Simulation summary

monoclinic As2BSc [Cm, no. 8] / PBE / unit-cell parameter a: 15.41 Å / unit-cell edge length b: 3.452 Å / lattice constant c: 8.265 Å
lacunar spinel GaMo4S8 [F-43m, no. 216] / CHGNet 0.3.0 (machine-learned potential) / cell volume per atom: 18.2 Å³/atom [observed: volume = 17.77 Å³/atom (diffraction)]
rhombohedral Hg2S5SeTe4Zn8 [R3m, no. 160] / r2SCAN+SOC (remark: doubtful: it includes the strain energy of another functional's geometry) / energy of mixing ΔE_mix (reference states: HgZn4Se3Te2 and HgZn4S3Te2, both in space group R3m): 2.485 meV per atom
trigonal Ga2InO6Sc [P-3m1, no. 164] / PBEsol / formation enthalpy: -2.30 eV/atom
Sc4AlN5 [Immm], (010) surface, 4.4 Å film / PBEsol / valence band maximum below the vacuum level: 3.56 eV
triclinic Hf3N6OZr4 [P1, no. 1], far configuration / r2SCAN / minimum distance between the two oxygen atoms: 4.607 Å
rhombohedral AgGdS2 [R3m, no. 160] / PBE / unit-cell parameter a: 4.422 Å / lattice constant c: 19.11 Å / volumetric mass density: 5.069 g/cm^3 / mean nearest-neighbour distance: 2.581 Å / min. internuclear distance: 2.544 Å
tetragonal AsLi2PZn2 [P-4m2, no. 115] / PBE / volumetric mass density: 4.143 g/cm^3 / mean nearest-neighbour distance: 2.520 Å / average distance from As to its 8 nearest neighbors: 2.558 Å / average distance from P to its 8 nearest neighbors: 2.514 Å